Calculated properties

## low-cristobalite aluminum orthophosphate (C2221)
PBE results
atomic volume: 15.8 A^3/atom
lab value: AlPO4 (P3221): volume 12.88 Å³/atom (298 K, diffraction)

## Sn7Pd3Sb2 (P3m1)
PBE results
atomic volume: 25.2 A^3/atom

## NiSb2 (Pnnm)
PBE results
atomic volume: 21.6 A^3/atom
lab value: volume 20.95 Å³/atom (diffraction)

## NbSiBr7 (P3)
r2SCAN+D4 results
atomic volume: 31.7 A^3/atom

## Ca2SrN2 (P-3m1)
r2SCAN results
atomic volume: 18.4 A^3/atom

## PdTl2Cl6 (Fm-3m)
r2SCAN+rVV10 results
atomic volume: 25.1 A^3/atom

## MnCuKSe2 (Cccm)
PBE results
atomic volume: 23.0 A^3/atom

## Fe2NiLi2O5 (Cmcm)
r2SCAN+U results
atomic volume: 8.9 A^3/atom

## Ca2O12Br3 (P1)
r2SCAN results
atomic volume: 14.6 A^3/atom

## HfBaSe3 (Cmc21)
r2SCAN+rVV10 results
atomic volume: 28.0 A^3/atom

## caesium tetrafluoroargentate(III) (C2/m)
r2SCAN results
atomic volume: 22.3 A^3/atom

## delta-niobium(III) nitride
r2SCAN results
atomic volume: 10.7 A^3/atom
lab value: volume 10.57 Å³/atom (diffraction)

## ReNb2 (I4/mmm)
r2SCAN results
atomic volume: 16.8 A^3/atom

## NaCuMoO5H (Pnma)
r2SCAN results
atomic volume: 12.0 A^3/atom

## Sn2Au2TiLi (P-4m2), no spin
r2SCAN results
atomic volume: 21.0 A^3/atom

## InAg2Tm (Fm-3m)
PBE results
atomic volume: 21.0 A^3/atom
lab value: volume 20.24 Å³/atom (diffraction)

## V2SI2 (Fddd)
r2SCAN results
atomic volume: 27.1 A^3/atom

## CdRh (Pm-3m)
r2SCAN results
atomic volume: 16.3 A^3/atom

## Zn2CuCsSe3 (P2221)
HSE06 results
atomic volume: 26.1 A^3/atom

## Heusler GaTiRu2
r2SCAN results
atomic volume: 13.9 A^3/atom

## Al2MoNbTi4 (I4/mmm)
r2SCAN results
atomic volume: 16.2 A^3/atom

## NiAg2O2 (C2/m)
r2SCAN+rVV10 results
atomic volume: 11.8 A^3/atom
lab value: volume 11.82 Å³/atom (diffraction)

## AlMnSiN3 (Cc)
r2SCAN results
atomic volume: 10.7 A^3/atom

## HgCdCoWO6 (P1)
r2SCAN+U results
atomic volume: 14.5 A^3/atom

## Ti3Hf2S2 (C2/m)
r2SCAN results
atomic volume: 16.5 A^3/atom

## MnNiO2 (R-3m)
PBE results
atomic volume: 9.9 A^3/atom

## NbMnO4 (Pc)
r2SCAN+U results
atomic volume: 11.4 A^3/atom

## Sr2MnO3F (P4/nmm)
HSE06 results
atomic volume: 13.7 A^3/atom

## ScKCl3 (P63/mmc)
HSEsol results
atomic volume: 25.9 A^3/atom

## KLi2CuO2 (C2/m)
r2SCAN results
atomic volume: 15.2 A^3/atom

## Os2ZrSi2 (I4/mmm)
r2SCAN results
atomic volume: 15.8 A^3/atom

## ordered Rb1.5Li0.5PbO3 (C2/m)
r2SCAN+rVV10 results
atomic volume: 15.7 A^3/atom